When δ-Al<sub>3</sub>Ni<sub>2</sub> (-0.8% uniaxial strain parallel to [0001]) is calculated with EAM (force field), the energy relative to the unstrained structure is 0.271 meV per atom and the uniaxial stress (tension positive) is -0.707 GPa. When AlCoSc in Amm2 is calculated with DFT (PBE), the magnetic moment is 0.0 Bohr magnetons per atom. We ran DFT (PBEsol) on CoLa<sub>2</sub>Ni<sub>7</sub>Zn<sub>2</sub> in P-6m2 ((0001) plane strained biaxially by +2%) and found that its strain along the (0001) plane normal is -1.397 %. When N<sub>2</sub>TaZr in P-6m2 is calculated with DFT (PBE), the DOS within ~0.2 eV of E<sub>F</sub> is 0.494 states/eV per atom and the Fermi-surface average of v<sub>F</sub> is 3.358 10⁵ m/s. When a nanosheet of ordered W<sub>0.75</sub>Mo<sub>0.25</sub>S<sub>1.75</sub>Te<sub>0.25</sub> is calculated with revTPSS, the theoretical energy gap is 1.6 eV. When ordered CsCdCl<sub>1.5</sub>I<sub>1.5</sub> in P-4m2 is calculated with PET-OMat-S (machine-learned potential), the cell volume per atom is 37 Å³ per atom. When Sb2STe2 in Cm (at 4.5 GPa) is calculated with rev-vdW-DF2, the theoretical energy gap is 0.0 eV. When Al<sub>7</sub>Fe<sub>3</sub>Ge<sub>3</sub> in P6<sub>3</sub>/mmc is calculated with DFT (PBE), the magnetic moment is 0.0 Bohr magnetons per atom. We ran HSE06@PBE on AlIn<sub>2</sub>N<sub>5</sub>Y<sub>2</sub> in Imm2 and found that its theoretical minimum direct band gap is 2.435 eV. When berndtite (S<sub>2</sub>Sn) in P-3m1 ((0001) plane strained biaxially by -0.8%) is calculated with PBE0, the theoretical energy gap is 2.8 eV. As measured, unstrained S2Sn (P-3m1) has an optical gap of 2.29 eV (300 K, piezoreflectance). We ran DFT (PBE) on MoN<sub>6</sub>W<sub>5</sub> in P-6m2 (pressurized to 10 GPa) and found that its unit-cell edge length a is 2.843 Å, its length of lattice vector c is 17.30 Å, its mass density is 15.07 g cm⁻³, its average nearest-neighbour interatomic distance is 2.174 Å, its d<sub>min</sub>(W–first shell) is 2.146 Å and its longest W bond length in the first coordination shell is 2.193 Å. When a sheet of NbS2 (+3% biaxial strain in its plane) is calculated with DFT (PBE), the DOS within ~0.2 eV of E<sub>F</sub> is 0.986 states/eV per atom, the energy relative to the unstrained structure is 26.47 meV per atom and the average in-plane stress σ<sub>2D</sub> (+ tensile, − compressive) is 3.911 N/m. When Mn<sub>2</sub>Si<sub>2</sub>Sm in I4/mmm is calculated with r2SCAN meta-GGA, the DOS within ~0.2 eV of E<sub>F</sub> is 1.317 states/eV per atom, the spin polarization near the Fermi level is 37.37 % and the maximum atom-resolved spin moment is 5.372 μB. We ran r2SCAN meta-GGA on Ge2Sc2S2Te3 in Cm (at 3 GPa) and found that its cell volume per atom is 25 Å³ per atom. When FeNiPt<sub>2</sub> in P4/mmm is calculated with DFT (PBEsol), the magnetic moment is 1.2 Bohr magnetons per atom. We ran HSE06 hybrid DFT on O<sub>4</sub>SiTi in P2 (+0.8% uniaxial strain parallel to [010]) and found that its theoretical minimum direct band gap is 5.757 eV. We ran PET-OMAD-S (machine-learned potential) on CMo<sub>2</sub>N<sub>3</sub>Ti<sub>2</sub> in R3m and found that its bulk modulus is 284 GPa. When H<sub>2</sub>Li<sub>2</sub>OS in Pm is calculated with DFT (PBE) (remark: doubtful), the hole conductivity effective mass (directional harmonic mean) is 0.807 m₀. We ran DFT (PBEsol) on P<sub>4</sub>PdZn in Pc and found that its hole conductivity effective mass (directional harmonic mean) is 0.741 m₀. We ran DFT (PBEsol) on CuSbOSe in R3m (at 8 GPa) and found that its ΔV/V<sub>0</sub> is -8.362 %. When AlCu<sub>2</sub>Ti in P4/mmm is calculated with EAM (force field), the bulk modulus is 82 GPa. When a nanosheet of Ga<sub>6</sub>SSe<sub>2</sub>Te<sub>3</sub> (+6% uniaxial strain along the shortest lattice vector, other dimensions fixed) is calculated with r2SCAN meta-GGA, the theoretical minimum direct band gap is 1.384 eV. When Co2NiIn in I4/mmm is calculated with PW91, the magnetic moment is 0.8 Bohr magnetons per atom. When Ba<sub>2</sub>Ca<sub>2</sub>Cu<sub>3</sub>HgO<sub>8</sub> in P4/mmm (+2.4% uniaxial strain parallel to [100]) is calculated with DFT (PBEsol), the energy relative to the unstrained structure is 3.614 meV per atom and the uniaxial stress (tension positive) is 3.468 GPa. When KMnSi2O6 in C2/c, monoclinic is calculated with r2SCAN meta-GGA, the magnetic moment is 0.4 Bohr magnetons per atom. When Ga2AlSb3 in P63mc is calculated with HSE06@PBE, the theoretical minimum direct band gap is 0.878 eV. We ran HSE06@PBE on AsGa<sub>3</sub>P<sub>2</sub> in P3m1 (applied [11-20]–[0001] shear of +4.5%) and found that its theoretical energy gap is 1.8 eV. When BiY in Fm-3m (using the YSb cell parameters) is calculated with DFT (PBEsol), the average nearest-neighbour interatomic distance is 3.058 Å and the mean distance between the bismuth site and the 6 closest atoms is 3.058 Å. We ran DFT (PBE) on Ga2AlSb2As in P3m1 and found that its mass density is 4.816 g cm⁻³, its average nearest-neighbour interatomic distance is 2.586 Å, its unit-cell edge length a is 4.289 Å, its length of lattice vector c is 20.99 Å and its mean distance between the antimony site and the 4 closest atoms is 2.660 Å. When Ba<sub>2</sub>O<sub>6</sub>TaTi in P4/mmm is calculated with DFT (PBE), the unit-cell edge length a is 4.073 Å, the length of lattice vector c is 8.169 Å, the mass density is 7.345 g cm⁻³, the average nearest-neighbour interatomic distance is 2.184 Å, the d<sub>min</sub>(Ta–first shell) is 2.015 Å and the longest Ta bond length in the first coordination shell is 2.037 Å. We ran DFT (PBE) on P<sub>3</sub>Sn in R-3m (+4.5% uniaxial strain parallel to [0001]) and found that its cell volume per atom is 22 Å³ per atom. In the lab, unstrained P3Sn (R-3m) shows a volume of 20.65 Å³/atom (diffraction). When ReSeTe<sub>3</sub>W in Pm is calculated with PBE+D3(BJ), the theoretical energy gap is 0.0 eV.